First-principles data

## monoclinic BiBaO3 in C2/m, -2.4% biaxial strain in the (010) plane
GGA-PBEsol results
volume: 15.9 Å³ per atom
experiment: unstrained BiBaO3 (C2/m): volume = 16.51 Å³/atom (diffraction)

## AlCo in R-3m, spins ferromagnetic
GGA-PBE results
volume: 12.4 Å³ per atom

## Pt2Ir2GeSi in P3m1
GGA-PBE results
volume: 15.7 Å³ per atom

## Co6WTa in P4/mmm
PET-OMat-S (machine-learned potential) results
volume: 11.8 Å³ per atom

## V3In3N8 in P-6
GGA-PBE results
volume: 15.2 Å³ per atom

## Al4GaPAs4 in R3m, -2% biaxial strain in the (0001) plane
GFN1-xTB (tight binding) results
volume: 21.4 Å³ per atom

## NbS2Cl2 in C2/m, -1.6% uniaxial strain along [100]
DFT-LDA results
volume: 19.9 Å³ per atom
experiment: unstrained NbS2Cl2 (C2/m): volume = 21.75 Å³/atom (diffraction)

## ZrPbBa2O6 in P4/mmm
MACE-MPA-0 (machine-learned potential) results
volume: 15.9 Å³ per atom

## Pb2ZrTiO6 in P4mm
GGA-PBE results
volume: 14.2 Å³ per atom

## HgCdSe2 in Pmn2_1
GGA-PBE results
volume: 30.2 Å³ per atom

## zinc blende GaP in F-43m, -1.2% biaxial strain in the (001) plane
MACE-MPA-0 (machine-learned potential) results
volume: 20.6 Å³ per atom
experiment: unstrained GaP (F-43m): volume = 20.24 Å³/atom (diffraction)

## hexagonal BN, +2.4% uniaxial strain along [1-100]
DFT-LDA results
volume: 8.9 Å³ per atom
experiment: unstrained BN (P63/mmc): volume = 9.04 Å³/atom (diffraction)

## CsCl-type CoSi in Pm-3m
PW91 results
volume: 10.9 Å³ per atom

## Fe2W Laves phase
GGA-PBE results
remark: doubtful
volume: 12.2 Å³ per atom

## SiGe in P6_3mc
DFT-LDA results
volume: 20.6 Å³ per atom

## SnLi8O6 in R-3
SevenNet-0 (machine-learned potential) results
volume: 9.1 Å³ per atom
experiment: volume = 8.77 Å³/atom (diffraction)

## Nb2C in Fd-3m
GGA-PBEsol results
volume: 13.9 Å³ per atom

## NiAs-type MgS in P6_3/mmc
AM05 results
volume: 17.5 Å³ per atom
experiment: MgS (Fm-3m): volume = 17.61 Å³/atom (diffraction)

## Pb5STe4 in I4/mmm, at 3 GPa
GGA-PBEsol results
volume: 30.2 Å³ per atom

## VMnNaF6 in P4_2nm, +0.5% biaxial strain in the (001) plane
r2SCAN meta-GGA results
volume: 12.7 Å³ per atom

## Na9Ga4 in Cmcm, +3% biaxial strain in the (001) plane
r2SCAN meta-GGA results
volume: 27.3 Å³ per atom

## NbSnPb2O6 in P4/mmm, at 9 GPa
revPBE results
volume: 13.7 Å³ per atom

## As in Pm-3m
DFT-LDA results
volume: 19.2 Å³ per atom
experiment: As (R-3m): volume = 21.53 Å³/atom (diffraction)

## SnSi7Ge8 in P-4m2, at 2 GPa
LAK results
volume: 22.5 Å³ per atom

## CuAu2Pd2Co in Pm, +1% biaxial strain in the (001) plane
PET-OMat-S (machine-learned potential) results
volume: 15.3 Å³ per atom

## CoPb2Ge2O7 in P-42_1m
PBE+U results
volume: 15.9 Å³ per atom

## Ga3As2P in I-4m2
r2SCAN meta-GGA results
volume: 21.9 Å³ per atom

## BiLiCl6 in R-3, +1% uniaxial strain along [0001]
GGA-PBEsol results
volume: 24.4 Å³ per atom

## Sn2Fe3Cr3 in P-6m2
vdW-DF-C09 results
volume: 13.8 Å³ per atom

## half-Heusler BiNiLu, -1.5% biaxial strain in the (001) plane
r2SCAN meta-GGA results
volume: 21.0 Å³ per atom

## Fe6GeSi in P4/mmm, +2% biaxial strain in the (001) plane
GGA-PBEsol results
volume: 11.3 Å³ per atom

## NiCoMn2P2 in Pmn2_1
DFT-LDA results
volume: 10.6 Å³ per atom